Calculated properties

formula, space group, theory, remark, bulk modulus [GPa], observed
wurtzite BeSe, "P6₃mc, no. 186", PET-MAD-S 1.6 (machine-learned potential), -, 77, "BeSe (zinc blende (B3), F-43m): bulk modulus 92.2 GPa (powder, 300 K)"
cubic ordered Mg₀.₇₅Zn₀.₂₅O, "Pm3̄m, no. 221", PET-OMat-S+D3(BJ) (machine-learned potential), -, 171, -
tetragonal Ba, "I4/mmm, no. 139", DFT (LDA), -, 12, Ba (Im-3m): bulk modulus 10.3 GPa (300 K)
hexagonal TiMoS₄, "P6̄m2, no. 187", GFN1-xTB (tight binding), doubtful: it relaxed to a cell whose proportions differ from the given one's by over 8%, 55, -